{"formula": "3R beta-CuCNS", "case": "point defect Fe_Cu, site fraction 1/8", "xc": "hybrid DFT (HSE06)", "theoretical widest gap near the Fermi level [eV]": 2.494, "theoretical gap between filled and empty levels [eV]": 2.494, "net spin moment of the cell [μB]": 3, "largest spin moment on one atom [μB]": 2.586, "experiment": "undoped CuCNS (beta, hexagonal (rhombohedral), R3m): band gap 3.6 eV (powder, UV-visible absorption)"}
{"formula": "monoclinic GaAl2P2As", "sg": "Cm", "case": "point defect V_P^{0} (next to 3 Al and 1 Ga), supercell of 36 atoms", "xc": "vdW-DF3-opt2", "theoretical widest gap near the Fermi level [eV]": 1.021, "theoretical gap between filled and empty levels [eV]": 0.000}
{"formula": "monoclinic CaAl2O4", "sg": "P21/m", "xc": "hybrid DFT (HSE06)", "theoretical widest gap near the Fermi level [eV]": 6.908, "theoretical gap between filled and empty levels [eV]": 6.908}
{"formula": "ringwoodite (Mg2SiO4)", "case": "point defect Bi_Mg, 6.25% Bi doping", "xc": "DD-r2SCANH", "remark": "doubtful", "theoretical widest gap near the Fermi level [eV]": 3.533, "experiment": "undoped Mg2SiO4 (forsterite, Pnma): band gap 7.8 eV"}
{"formula": "orthorhombic AgAlO2", "case": "point defect Pb_Al, site fraction 1/8", "xc": "MGGAC", "theoretical widest gap near the Fermi level [eV]": 1.321, "theoretical gap between filled and empty levels [eV]": 0.000, "experiment": "undoped AgAlO2 (Pna21): band gap 2.8 eV (powder)"}
{"formula": "monoclinic ordered InP0.4As0.6", "sg": "C2", "case": "point defect N_P, site fraction 1/6", "xc": "hybrid DFT (HSE06)", "theoretical widest gap near the Fermi level [eV]": 0.510, "theoretical gap between filled and empty levels [eV]": 0.510, "experiment": "InP0.4As0.6 (alloy, F-43m): band gap 0.79 eV (film, 77 K, photoluminescence)"}
{"formula": "In2B5N7", "sg": "Cm", "case": "Al substituting for B (site 4 of 5), 1 in 15", "xc": "r2SCAN+rVV10", "theoretical widest gap near the Fermi level [eV]": 0.988, "theoretical gap between filled and empty levels [eV]": 0.988}
{"formula": "rhombohedral Ba7Tl13ZnS14", "sg": "R3", "xc": "HISS", "theoretical widest gap near the Fermi level [eV]": 0.989, "theoretical gap between filled and empty levels [eV]": 0.685, "largest spin moment on one atom [μB]": 0.087}
{"formula": "Mg2SeTe", "sg": "Cm", "xc": "hybrid DFT (HSE06)", "theoretical widest gap near the Fermi level [eV]": 2.970, "theoretical gap between filled and empty levels [eV]": 2.970}
{"formula": "β-GaS", "sg": "P63/mmc", "case": "Ta substituting for Ga, 1 in 16", "xc": "Hartree-Fock", "remark": "doubtful", "theoretical widest gap near the Fermi level [eV]": 7.091, "experiment": "undoped GaS (P63/mmc): band gap 2.5 eV"}
{"formula": "orthorhombic AgNCO", "sg": "Cmcm", "case": "point defect Sc_Ag, 8.33% Sc doping", "xc": "r2SCAN+rVV10", "theoretical widest gap near the Fermi level [eV]": 1.701, "theoretical gap between filled and empty levels [eV]": 0.000, "experiment": "undoped AgNCO (Cmcm): optical gap 4.0 eV (optical)"}
{"formula": "monoclinic Al6AsSb5", "sg": "C2", "case": "point defect P_Sb (site 2 of 3), site fraction 1/20", "xc": "B3LYP", "theoretical widest gap near the Fermi level [eV]": 2.273, "theoretical gap between filled and empty levels [eV]": 2.273}
{"formula": "GaAlSb2", "sg": "P-4m2", "xc": "hybrid DFT (HSE06)", "theoretical widest gap near the Fermi level [eV]": 1.268, "theoretical gap between filled and empty levels [eV]": 1.268}
{"formula": "monoclinic SbTeI", "sg": "C2/m", "xc": "B3LYP", "theoretical widest gap near the Fermi level [eV]": 1.716, "theoretical gap between filled and empty levels [eV]": 1.716, "experiment": "SbTeI (phase not stated): optical gap 1.28 eV (in the basal plane, light polarised E perpendicular to c)"}
{"formula": "tetragonal Cs3CdH5", "sg": "I4/mcm", "case": "point defect K_Cs (8-fold site), site fraction 1/24", "xc": "DFT (PBEsol)", "theoretical widest gap near the Fermi level [eV]": 2.411, "theoretical gap between filled and empty levels [eV]": 2.411}
{"formula": "Ta2WMo2S10", "case": "sheet", "xc": "hybrid DFT (HSE06)", "theoretical widest gap near the Fermi level [eV]": 1.248, "theoretical gap between filled and empty levels [eV]": 0.000}
{"formula": "wurtzite CdS", "sg": "P63mc", "case": "point defect Te_Cd, site fraction 1/24", "xc": "DFT (r2SCAN)", "remark": "doubtful", "theoretical widest gap near the Fermi level [eV]": 0.855, "experiment": "undoped CdS (P63mc): band gap 2.45 eV (298 K)"}
{"formula": "β-SeO2", "case": "point defect As_Se (site 1 of 2), site fraction 1/8", "xc": "B3PW91", "theoretical widest gap near the Fermi level [eV]": 2.741, "theoretical gap between filled and empty levels [eV]": 1.944, "net spin moment of the cell [μB]": 1, "largest spin moment on one atom [μB]": 0.254}
{"formula": "tetragonal GaAlAsSb", "sg": "P-4m2", "case": "point defect P_As, site fraction 1/8", "xc": "hybrid DFT (HSE06)", "theoretical widest gap near the Fermi level [eV]": 1.188, "theoretical gap between filled and empty levels [eV]": 1.188}
{"formula": "Hg2Zn3Te5", "sg": "Cm", "case": "neutral Hg-on-Te antisite (site 3 of 5), 30-atom cell", "xc": "hybrid DFT (HSE06)", "remark": "doubtful", "theoretical widest gap near the Fermi level [eV]": 0.560}
{"formula": "tetragonal Cs3GeF7", "sg": "P4/mbm", "xc": "TASK", "theoretical widest gap near the Fermi level [eV]": 7.471, "theoretical gap between filled and empty levels [eV]": 7.471}
{"formula": "BaSrGa4O8", "sg": "Imm2", "xc": "GW (G₀W₀@r2SCAN)", "theoretical widest gap near the Fermi level [eV]": 5.429, "theoretical gap between filled and empty levels [eV]": 5.429}
{"formula": "rhombohedral YTlSeTe", "sg": "R3m", "case": "point defect V_Y^{0}, supercell of 28 atoms", "xc": "DFT (r2SCAN)", "theoretical widest gap near the Fermi level [eV]": 1.436, "theoretical gap between filled and empty levels [eV]": 0.000}
{"formula": "triclinic Cu2ZnSnSSe3", "sg": "P1", "xc": "r2SCAN+D3(BJ)-ATM", "theoretical widest gap near the Fermi level [eV]": 0.262, "theoretical gap between filled and empty levels [eV]": 0.221, "experiment": "Cu2ZnSn(S0.25Se0.75)4 (alloy, kesterite, I-4): optical gap 1.1 eV (film, solar cell absorber, S/(S+Se) ratio by EDS, external quantum efficiency)"}